superfluorous phase B (Mg10Si3O14F4): calculated and measured properties

### Volume
| source | value | notes |
|---|---|---|
| experiment | 9.83 Å³/atom | diffraction |
| DFT-r2SCAN | 9.76 Å³/atom | calculated |